According to DFT-LDA, Ti10VCr [No. 189] (superlattice with 1/1 periodicity) has a net spin moment of 0.2 μB/atom.
According to optB86b-vdW, VCrPt2 [No. 123] (superlattice with 1/1 periodicity) has a net spin moment of 0.2 μB/atom.
At the LDA (VWN) level, Mn2FeIr2CoGa2 [No. 115] shows a net spin moment of 0.9 μB/atom.
According to mBEEF, Pt4NiCu3 [P4/mmm] has a net spin moment of 0.2 μB/atom.
At the MGGAC level, Y2Co3RuGe4 [P-4m2] shows a net spin moment of 0.1 μB/atom.
According to v2-sregTM, AmI3 [No. 176] has a net spin moment of 1.5 μB/atom.
At the DFT (PBEsol) level, GdH3 [No. 194] shows a net spin moment of 1.7 μB/atom.
At the DFT (PBEsol) level, Fe2CoGe [F-43m] shows a net spin moment of 1.2 μB/atom. As measured, it has a saturation moment per atom of 1.25 μB (polycrystal, 5 K, SQUID magnetometry at 5 T).
At the BEEF-vdW level, InCrFBrCl [No. 47] (superlattice with 1/1 periodicity) shows a net spin moment of 0.8 μB/atom.
According to DFT (PBEsol), MgLaNdCoCd [No. 47] (superlattice with 1/1 periodicity) has a net spin moment of 0.7 μB/atom.
At the HISS level, FeReAu2Ga4 [Pmm2] (1 + 1 superlattice) shows a net spin moment of 0.3 μB/atom.
According to r2SCAN meta-GGA, FeNi4 [No. 87] has a net spin moment of 1.1 μB/atom. In experiments on Fe0.2Ni0.8 (alloy, Fm-3m), the saturation moment per atom is 1.04 μB.